Sc₂Ir₆B in No. 225, (111) slab, slab thickness = 4.6 Å by r2SCAN => γ_surf 2.46 J m-2
Pb₂HgF₆ in No. 71, (001) slab, slab thickness = 12.2 Å by HISS+SOC (remark: doubtful: it includes the strain energy of another functional's geometry) => γ_surf 0.19 J m-2
V7Cr in I4/mmm, (100) surface, 8.3 Å film by r2SCAN+rVV10 => γ_surf 2.98 J m-2
Ba₂ZrSnO₆ in No. 123, neutral V(O) center (next to 2 Zr), supercell of 30 atoms by DSH => theoretical max. energy gap near EF 3.940 eV, theoretical occupied-unoccupied gap 2.102 eV; vs experiment: undoped BaZr0.5Sn0.5O3 (alloy, Pm-3m): band gap = 4.2 eV (UV-vis diffuse reflectance at room temperature)
ordered In₀.₇₅Al₀.₂₅Sb in No. 38, neutral Al(In) center (site 2 of 2), relative to the pure elements, supercell of 32 atoms by r2SCAN => formation enthalpy -0.01 eV
Al₃BN₂P₂ in No. 156, (112̄0) slab, slab thickness = 8.2 Å by SCAN+rVV10 (remark: doubtful: it includes the strain energy of another functional's geometry) => γ_surf 0.77 J m-2
In₄Ga₂PAs₅ in No. 5, neutral V(Ga) center, relative to the pure elements, supercell of 36 atoms by PBEsol (remark: doubtful) => formation enthalpy 3.22 eV
RuRh3Co2 in P3m1, (11-20) surface, 4.0 Å film by r2SCAN => workfunction 4.53 eV
Sr₂Au₂Sb in No. 71, (100) slab, slab thickness = 11.4 Å by r2SCAN => average nearest-neighbour interatomic distance 2.963 Å, slab thickness between the outermost nuclei 9.415 Å, minimum nearest-neighbour distance 2.701 Å
chalcopyrite silver aluminium diselenide, O(Se) center, 1 out of 16 by WC (remark: doubtful: it includes the strain energy of another functional's geometry) => energy of substitution -2.18 eV
NaCaCrH₆ in No. 216 by rMS-RPBEl => maximum spin magnetic moment on a single atom 2.853 μ_B
Sc₂AgAl₂ in No. 127, Cd(Ag) center, 1 out of 6 by r2SCAN => average DOS within approximately ±0.4 eV of the Fermi level 0.629 states/eV per atom